Simulation summary

[PBEsol+D3(BJ)+SOC] TiHfO4 (space group #216), +1% (001) biaxial strain: volume = 26.8 Å³/atom
[RPBE] HgAs2O6 (space group #162): volume = 12.8 Å³/atom; vs expt.: volume = 11.28 Å³/atom (293 K, diffraction)
[GGA-PBEsol] Ta2O5 (space group #139): volume = 18.9 Å³/atom; vs expt.: Ta2O5 (Pmmm): volume = 12.73 Å³/atom (diffraction)
[PBE+D3(BJ)] MgSnO2 (space group #99), at 2 GPa: volume = 16.0 Å³/atom
[rigid-ion Morse (force field)] Ba3Ti2O7 (space group #42) (remark: doubtful): volume = 14.3 Å³/atom
[PBE+D3] greenockite (CdS): volume = 25.2 Å³/atom; vs expt.: volume = 25.12 Å³/atom (diffraction)
[GGA-PBE] TaW (space group Cmmm), -3.6% biaxial strain in the (100) plane: volume = 16.4 Å³/atom
[rigid-ion Morse (force field)] gamma-Co2SiO4, at 8 GPa: volume = 9.3 Å³/atom; vs expt.: Co2SiO4 (Pnma) at ambient pressure: volume = 10.56 Å³/atom (300 K, diffraction)
[r²SCAN] cubic CsSnBr3 (space group Pm-3m): volume = 39.9 Å³/atom
[EAM (force field)] Fe3CoNi2 (space group C2/m), +1% biaxial strain in the (001) plane: volume = 11.4 Å³/atom
[DFT-LDA] MgZn5Sb4 (space group #111), at 4.5 GPa: volume = 22.8 Å³/atom
[LAK] RuZr2N3 (space group #164): volume = 11.6 Å³/atom